DFT results

When a neutral molybdenum-site vacancy (site 2 of 2) in MoN [#194] (32-atom cell, Mo-rich) is calculated with DFT-PBEsol, the energy of formation is 0.41 eV.
When bromine-site tellurium (13-fold site) in Pb2CO3Br2 [#127] (1 in 8) is calculated with DFT-PBEsol (remark: doubtful: the moment doesn't fit the electron count, so bands are partly filled on this k-mesh), the total magnetization of the cell is 0.795 Bohr magnetons and the maximum local spin moment is 0.271 Bohr magnetons.
When Al3Rh2Ru [#164] is calculated with DFT-PBE, the polycrystalline longitudinal elastic wave velocity vl is 6.697 km/s, the polycrystalline shear wave velocity is 3.836 km/s and the Debye temperature from elastic constants is 533.4 K.
When a neutral antimony-site vacancy (site 1 of 6) in AlGa4InSb6 [#156] (36-atom cell) is calculated with DFT-PBE (remark: doubtful), the total magnetization of the cell is 0.033 Bohr magnetons and the maximum local spin moment is 0.002 Bohr magnetons.
We ran PET-OMat-S (machine-learned potential) on In2PSb [#160] and found that its C44 is 16.79 GPa.
We ran DFT-r2SCAN on sodium-site calcium in Ti2LaNaO6 [#121] (1 in 4) and found that its cell length a is 5.439 angstrom, its c lattice constant is 7.832 angstrom, its average bond length at the dopant site (12 nearest neighbors) is 2.699 angstrom and its volume change per atom is 0.501 %.
We ran HSE06@PBE on MgCdTe2 [P3m1] and found that its computed VBM–CBM gap is 2.04 eV.
When NbZrHfAlO8 [#82] is calculated with DFT-PBEsol, the E_f is -3.25 eV atom⁻¹.
We ran rSCAN on aluminum-site gold in Al2Hf [#227] (25% Au) and found that its average DOS within approximately ±0.4 eV of the Fermi level is 0.588 states/eV per atom.
When the (100) facet of GaPO4 [#82] (9.9 Å film) is calculated with DFT-PBE (remark: doubtful: it includes the strain energy of another functional's geometry), the surface formation energy is 0.86 J/m2.
We ran DFT-PBEsol on Se substituting for N in rock-salt TiN [Fm-3m] (1 in 16) and found that its cell length a is 4.276 angstrom, its average bond length at the dopant site (6 nearest neighbors) is 2.361 angstrom and its volume change per atom is 5.203 %.
We ran WC on the (110) surface of Mo [Im-3m] (11.2 Å film) and found that its average DOS within approximately ±0.2 eV of the Fermi level is 0.835 states/eV per atom.
When indium-site cadmium in a sheet of GaInSe2 (1 in 9) is calculated with DFT-PBE, the cell length a is 3.969 angstrom, the distance between the outermost atomic planes is 5.140 angstrom, the average bond length at the dopant site (4 nearest neighbors) is 2.654 angstrom and the per-atom area change ΔA/A0 is 1.206 %.
When magnesium-site cadmium in η-Zn2Mg [#194] (1 in 12) is calculated with DFT-PBEsol, the energy of substitution is 0.47 eV.
When Si2Ge3C7 [#8] is calculated with DFT-r2SCAN, the Si–neighbour distance averaged over the 3 closest atoms is 2.168 angstrom and the Ge–neighbour distance averaged over the 3 closest atoms is 2.022 angstrom.
We ran DFT (LDA) on a nanosheet of WSSe [#164] (3 layers) and found that its computed lowest direct band-gap energy E_dir is 1.649 eV. Experimentally, WSSe (alloy, P63/mmc) has an optical gap of 1.77 eV (1 layer, micro-photoluminescence peak).